KMnSb in No. 129 was studied in PBEsol, where its shear modulus (Hill average) equals 16.67 GPa, its Young's modulus (Hill average) equals 41.42 GPa, its largest spin moment on one atom equals 3.754 μB, its Poisson's ratio (Hill average) equals 0.242 and its longitudinal speed of sound in a polycrystal equals 3.348 km/s. In the lab, it shows an ordered moment of 4 μB (for Mn, give or take 0.1, at 11 K, by neutron diffraction, on a powder).
ScNbN₂Br₂ in No. 187 was studied in MACE-MPA-0 (machine-learned potential), where its shear modulus (Hill average) equals 15.81 GPa, its Young's modulus (Hill average) equals 43.65 GPa, its elastic constant C11 equals 106.5 GPa, its elastic constant C12 equals 47.44 GPa, its elastic constant C13 equals 29.92 GPa and its elastic constant C33 equals 121.5 GPa.
Within PBEsol, InB3Sb4 in P-43m (remark: doubtful) is found to have a shear modulus (Hill average) of 48.42 GPa, a Young's modulus (Hill average) of 120.7 GPa, an elastic constant C11 of 131.9 GPa, an elastic constant C12 of 53.04 GPa, an elastic constant C44 of 55.53 GPa and a Poisson's ratio (Hill average) of 0.246.
Within GFN1-xTB (tight binding), niobium in No. 229 (under an applied pressure of 2 GPa) is found to have a shear modulus (Hill average) of 40.21 GPa, a Young's modulus (Hill average) of 108.0 GPa, an elastic constant C11 of 157.4 GPa, an elastic constant C12 of 92.61 GPa, an elastic constant C44 of 46.47 GPa and a Poisson's ratio (Hill average) of 0.342. Experimentally, Nb (Im-3m) has a Young's modulus of 105 GPa (293 K, isotropic aggregate). Experimentally, Nb (bcc, Im-3m) at ambient pressure has a shear modulus of 37.5 GPa (polycrystal, 298 K), a C11 of 242 GPa, a C12 of 134.5 GPa, a C44 of 29 GPa (single crystal, 300 K, adiabatic) and a Poisson's ratio of 0.4 (298 K).
Within SevenNet-0 (machine-learned potential), CaLuAl₄Ge₄ in No. 10 is found to have a shear modulus (Hill average) of 11.06 GPa and a Young's modulus (Hill average) of 31.27 GPa.
Within PET-OMat-S (machine-learned potential), Cd₅HgS₅Se in No. 157 is found to have a shear modulus (Hill average) of 16.44 GPa, a Young's modulus (Hill average) of 44.50 GPa, an elastic constant C11 of 73.57 GPa, an elastic constant C12 of 42.51 GPa, an elastic constant C13 of 35.13 GPa and an elastic constant C33 of 83.32 GPa.
Within PET-OMAD-S (machine-learned potential), HgTe in F-43m (on the lattice of CdTe) is found to have a shear modulus (Hill average) of 9.01 GPa, a Young's modulus (Hill average) of 25.17 GPa, an elastic constant C11 of 45.53 GPa, an elastic constant C12 of 37.78 GPa, an elastic constant C44 of 15.67 GPa and a Poisson's ratio (Hill average) of 0.396. Experiment gives unstrained HgTe (F-43m) a shear modulus of 14.6 GPa (290 K, Hill average from single-crystal stiffnesses), a Young's modulus of 39.4 GPa (290 K, Hill average from single-crystal stiffnesses), a C44 of 20.4 GPa (single crystal, 290 K) and a Poisson's ratio of 0.344 (isotropic average of measured elastic constants). Experiment gives unstrained HgTe (cubic, F-43m) a C11 of 53.6 GPa. Experiment gives unstrained HgTe (zincblende, F-43m) a C12 of 38.1 GPa (290 K).
Within PET-OMat-S (machine-learned potential), SnSi₅C₆ in No. 156 is found to have a shear modulus (Hill average) of 155.7 GPa, a Young's modulus (Hill average) of 364.1 GPa, an elastic constant C11 of 397.9 GPa, an elastic constant C12 of 86.60 GPa, an elastic constant C13 of 51.19 GPa and an elastic constant C33 of 476.8 GPa.
AuAgCd₂ in No. 225 (with the lattice vectors of AuAgZn₂) was studied in MACE-MPA-0 (machine-learned potential), where its shear modulus (Hill average) equals 37.25 GPa, its Young's modulus (Hill average) equals 105.9 GPa, its elastic constant C11 equals 226.9 GPa, its elastic constant C12 equals 220.6 GPa, its elastic constant C44 equals 109.5 GPa and its Poisson's ratio (Hill average) equals 0.421.
Within MEAM (force field), CrFe2 in Fmmm is found to have a shear modulus (Hill average) of 85.69 GPa and a Young's modulus (Hill average) of 222.7 GPa.
Pd₃Sn in No. 221 (with the lattice vectors of Ti₃Sn) was studied in PBE (remark: doubtful: differences from other cells or methods may come from unequal k-meshes, smearings or other settings), where its shear modulus (Hill average) equals 36.93 GPa, its Young's modulus (Hill average) equals 96.84 GPa, its elastic constant C11 equals 127.0 GPa, its elastic constant C12 equals 64.67 GPa, its elastic constant C44 equals 41.38 GPa and its Poisson's ratio (Hill average) equals 0.311.
TaCr₅N₆ in No. 12 was studied in MACE-MPA-0 (machine-learned potential), where its shear modulus (Hill average) equals 121.7 GPa and its Young's modulus (Hill average) equals 314.8 GPa.
Mn₃B in No. 63 was studied in MACE-MPA-0 (machine-learned potential), where its shear modulus (Hill average) equals 131.4 GPa, its Young's modulus (Hill average) equals 329.8 GPa, its Poisson's ratio (Hill average) equals 0.255, its longitudinal speed of sound in a polycrystal equals 7.224 km/s, its transverse speed of sound in a polycrystal equals 4.141 km/s and its elastic Debye temperature equals 646.2 K.
nickel in No. 139 was studied in EAM (force field), where its shear modulus (Hill average) equals 85.75 GPa, its Young's modulus (Hill average) equals 221.9 GPa, its Poisson's ratio (Hill average) equals 0.294, its longitudinal speed of sound in a polycrystal equals 5.733 km/s, its transverse speed of sound in a polycrystal equals 3.097 km/s and its elastic Debye temperature equals 464.1 K. In experiments on Ni (Fm-3m), the shear modulus is 77 GPa (approximate), the longitudinal speed of sound is 6.04 km/s (polycrystal, 295 K), the transverse speed of sound is 2960 m/s (from measured elastic properties) and the Debye temperature is 441 K (calorimetric, limit at 0 K). In experiments on Ni (fcc, Fm-3m), the Young's modulus is 210 GPa and the Poisson's ratio is 0.312.
Within SevenNet-l3i5 (machine-learned potential), Ge₃Sc₂Se₃Te₃ in No. 12 is found to have a shear modulus (Hill average) of 25.21 GPa, a Young's modulus (Hill average) of 63.48 GPa, a Poisson's ratio (Hill average) of 0.259, a longitudinal speed of sound in a polycrystal of 3.764 km/s, a transverse speed of sound in a polycrystal of 2.148 km/s and an elastic Debye temperature of 241.1 K.
Within PET-OMat-S (machine-learned potential), Sn₂GeSi in No. 8 is found to have a shear modulus (Hill average) of 32.63 GPa and a Young's modulus (Hill average) of 80.01 GPa.
TaNbSb₂ in No. 44 was studied in PET-MAD-S 1.6+D3(BJ) (machine-learned potential), where its shear modulus (Hill average) equals 55.83 GPa, its Young's modulus (Hill average) equals 145.5 GPa, its Poisson's ratio (Hill average) equals 0.303, its longitudinal speed of sound in a polycrystal equals 4.392 km/s, its transverse speed of sound in a polycrystal equals 2.335 km/s and its elastic Debye temperature equals 281.7 K.
Within PET-OMAD-S (machine-learned potential), antifluorite Mg2Ge in Fm-3m (on the lattice of Mg2Si) is found to have a shear modulus (Hill average) of 37.85 GPa, a Young's modulus (Hill average) of 91.74 GPa, an elastic constant C11 of 103.0 GPa, an elastic constant C12 of 28.07 GPa, an elastic constant C44 of 38.11 GPa and a Poisson's ratio (Hill average) of 0.212. Experiment gives unstrained Mg2Ge (Fm-3m) a shear modulus of 46.9 GPa (single crystal, isotropic average of measured single-crystal elastic constants), a C11 of 118 GPa (single crystal, 298 K, adiabatic), a C12 of 23 GPa (sound velocities) and a C44 of 46.5 GPa (sound velocities).
Within MACE-MPA-0 (machine-learned potential), Mo₃Al₅ in No. 47 (remark: doubtful: it relaxed to a cell whose proportions differ from the given one's by over 8%) is found to have a shear modulus (Hill average) of 48.28 GPa, a Young's modulus (Hill average) of 131.7 GPa, a Poisson's ratio (Hill average) of 0.364, a longitudinal speed of sound in a polycrystal of 6.231 km/s, a transverse speed of sound in a polycrystal of 2.881 km/s and an elastic Debye temperature of 391.0 K.
Within PET-OMAD-S+D3(BJ) (machine-learned potential), NaAlSi₂N₄ in No. 82 is found to have a shear modulus (Hill average) of 76.96 GPa, a Young's modulus (Hill average) of 203.4 GPa, an elastic constant C11 of 316.4 GPa, an elastic constant C12 of 124.9 GPa, an elastic constant C13 of 171.0 GPa and an elastic constant C33 of 190.4 GPa.
Within MACE-MPA-0 (machine-learned potential), Sr₂TiRuO₆ in No. 127 is found to have a shear modulus (Hill average) of 66.24 GPa, a Young's modulus (Hill average) of 174.6 GPa, a highest zone-centre vibration of the computed cell of 763.9 cm⁻¹, an energy relative to the I4/m order of 5.653 meV/atom, a Poisson's ratio (Hill average) of 0.318 and a longitudinal speed of sound in a polycrystal of 6.638 km/s.
AuNbCGe in No. 160 was studied in PET-MAD-S 1.6 (machine-learned potential), where its shear modulus (Hill average) equals 18.99 GPa, its Young's modulus (Hill average) equals 54.19 GPa, its elastic constant C11 equals 148.7 GPa, its elastic constant C12 equals 80.78 GPa, its elastic constant C13 equals 121.0 GPa and its elastic constant C33 equals 246.6 GPa.
half-Heusler LiZnAs in F-43m was studied in CHGNet 0.3.0 (machine-learned potential), where its shear modulus (Hill average) equals 6.19 GPa, its Young's modulus (Hill average) equals 17.72 GPa, its elastic constant C11 equals 62.29 GPa, its elastic constant C12 equals 34.38 GPa, its elastic constant C44 equals 3.33 GPa and its Poisson's ratio (Hill average) equals 0.432.
Within MACE-MPA-0 (machine-learned potential), Au₄SnSiSb₄ in No. 38 (remark: doubtful: it relaxed to a cell whose proportions differ from the given one's by over 8%) is found to have a shear modulus (Hill average) of 8.30 GPa and a Young's modulus (Hill average) of 23.53 GPa.
Within MACE-MPA-0 (machine-learned potential), RbScFeN2 in P-4m2 (remark: not the ground state) is found to have a shear modulus (Hill average) of 13.03 GPa, a Young's modulus (Hill average) of 35.19 GPa, an elastic constant C11 of 84.28 GPa, an elastic constant C12 of 49.30 GPa, an elastic constant C13 of 7.20 GPa and an elastic constant C33 of 69.38 GPa.
Within MACE-MPA-0 (machine-learned potential), hafnium germanate in No. 13 is found to have a shear modulus (Hill average) of 76.83 GPa, a Young's modulus (Hill average) of 199.1 GPa, a Poisson's ratio (Hill average) of 0.296, a longitudinal speed of sound in a polycrystal of 5.640 km/s, a transverse speed of sound in a polycrystal of 3.038 km/s and an elastic Debye temperature of 461.4 K.
fluorite-type vanadium dihydride was studied in MACE-MPA-0 (machine-learned potential), where its shear modulus (Hill average) equals 74.94 GPa, its Young's modulus (Hill average) equals 199.6 GPa, its elastic constant C11 equals 301.9 GPa, its elastic constant C12 equals 146.1 GPa, its elastic constant C44 equals 73.00 GPa and its Poisson's ratio (Hill average) equals 0.332.
ScCu₂InO₄ in No. 12 was studied in PBEsol, where its shear modulus (Hill average) equals 39.31 GPa, its Young's modulus (Hill average) equals 107.8 GPa, its Poisson's ratio (Hill average) equals 0.371, its longitudinal speed of sound in a polycrystal equals 5.886 km/s and its transverse speed of sound in a polycrystal equals 2.662 km/s.
CuPt-ordered Ga₂PAs was studied in GFN1-xTB (tight binding), where its shear modulus (Hill average) equals 34.34 GPa, its Young's modulus (Hill average) equals 87.18 GPa, its elastic constant C11 equals 115.0 GPa, its elastic constant C12 equals 41.29 GPa, its elastic constant C13 equals 33.23 GPa and its elastic constant C33 equals 121.2 GPa.
zirconium diselenide in No. 164 was studied in LDA, where its shear modulus (Hill average) equals 32.39 GPa, its Young's modulus (Hill average) equals 78.86 GPa, its elastic constant C11 equals 123.3 GPa, its elastic constant C12 equals 27.43 GPa, its elastic constant C13 equals 17.67 GPa and its elastic constant C33 equals 66.93 GPa.
Co₃Ni₃PdZn in No. 99 was studied in MACE-MPA-0 (machine-learned potential), where its shear modulus (Hill average) equals 86.50 GPa, its Young's modulus (Hill average) equals 225.3 GPa, its elastic constant C11 equals 321.4 GPa, its elastic constant C12 equals 86.23 GPa, its elastic constant C13 equals 161.4 GPa and its elastic constant C33 equals 249.5 GPa.
Within SevenNet-0 (machine-learned potential), Co₂PtSi₆ in No. 139 is found to have a shear modulus (Hill average) of 12.19 GPa, a Young's modulus (Hill average) of 35.53 GPa, an elastic constant C11 of 165.0 GPa, an elastic constant C12 of 110.5 GPa, an elastic constant C13 of 131.9 GPa and an elastic constant C33 of 169.8 GPa.